Calculated properties

Crystal; Symmetry; Case; measured; Functional; K0 [GPa]
TlZrSe2; P63/mmc; -; -; r²SCAN; 51
GdPS; No. 62; -; -; r²SCAN; 89
ThSiSe; No. 139; -; -; r²SCAN; 95
ordered Cs0.5K0.5ClO4; No. 166; -; -; r²SCAN+rVV10; 21
Au2O3; No. 43; -; -; r²SCAN+rVV10; 113
MgRuSi; P4/nmm; -; -; r²SCAN; 112
RbTaSe3; C2/m; no spin; -; r²SCAN+rVV10; 31
BaPd4Se6; No. 12; -; -; r²SCAN; 34
Na2AgAs; No. 63; -; -; r²SCAN+rVV10; 34
bunsenite (NiO); -; -; bulk modulus = 191 GPa; r²SCAN; 218
ilmenite-type LiAsO3; -; -; -; PBE; 85
CrP4; No. 15; -; bulk modulus = 132.3 GPa (powder, X-ray diffraction in a diamond anvil cell); PBE; 125